With r²SCAN, we obtain for NaNbF6 (R-3) a volume per atom of 16.9 A^3/atom.
With r²SCAN+rVV10, we obtain for BaPdAu (P63/mmc) a volume per atom of 26.6 A^3/atom.
With r²SCAN, we obtain for Ca5Si3 (I4/mcm) a volume per atom of 26.9 A^3/atom. In the lab, it shows a volume of 27.13 Å³/atom (diffraction).
With r²SCAN+rVV10, we obtain for Li2TiCl6 (C2/m) a volume per atom of 21.1 A^3/atom.
With r²SCAN+rVV10, we obtain for Ac2C2Te (C2/m) a volume per atom of 25.9 A^3/atom.
With r²SCAN, we obtain for BaTa2O3(AsO4)2 (Cm) a volume per atom of 15.5 A^3/atom.
With vdW-DF3-opt2, we obtain for ZrNF (R-3m) a volume per atom of 11.8 A^3/atom.
Calculations on BiZnO2Cl (P4/nmm) with r²SCAN+D4 yield a volume per atom of 20.5 A^3/atom.
With r²SCAN, we obtain for Sr2Cu2O5 (P4/mmm) a volume per atom of 12.4 A^3/atom.
With r²SCAN+rVV10, we obtain for β-CdUO4 a volume per atom of 14.1 A^3/atom. As measured, it has a volume of 14.09 Å³/atom (diffraction).
Calculations on Tl3SbTeSe2 (P2_12_12_1) with HSE06+D3 yield a volume per atom of 29.8 A^3/atom.
With r²SCAN, we obtain for Sm2Bi4O9 (P2_12_12) (treated as non-magnetic) a volume per atom of 17.4 A^3/atom.
Calculations on KCuHgS2 (P21/m) with r²SCAN yield a volume per atom of 27.3 A^3/atom.
Calculations on NdRh2In7 (P4/mmm) with r²SCAN yield a volume per atom of 22.7 A^3/atom.
With r²SCAN, we obtain for CaNd8S9F8 (I4/mmm) a volume per atom of 18.5 A^3/atom.
With r²SCAN, we obtain for Cs2KAlO3 (C2/m) a volume per atom of 20.8 A^3/atom.
Calculations on BaBrCl (P4/nmm) with r²SCAN yield a volume per atom of 35.6 A^3/atom.
With r²SCAN, we obtain for LiRh (P-6m2) a volume per atom of 13.2 A^3/atom.
Calculations on BaPd3Ga2 (P6/mmm) with r²SCAN yield a volume per atom of 19.3 A^3/atom.
Calculations on Hf6Hg4C5 (R-3m) with r²SCAN yield a volume per atom of 15.8 A^3/atom.
With r²SCAN, we obtain for orthorhombic Bi2Se3 (Pnma) a volume per atom of 29.8 A^3/atom. Measurements on Bi2Se3 (Pnma) find a volume of 28.11 Å³/atom (diffraction).
Calculations on CdAl2PoTe3 (Cm) with HSE06+D3 yield a volume per atom of 31.1 A^3/atom.
With r²SCAN, we obtain for RhCu4Zn (Cmmm) a volume per atom of 12.2 A^3/atom.
With BEEF-vdW, we obtain for Zr2HSe (P3m1) a volume per atom of 17.1 A^3/atom.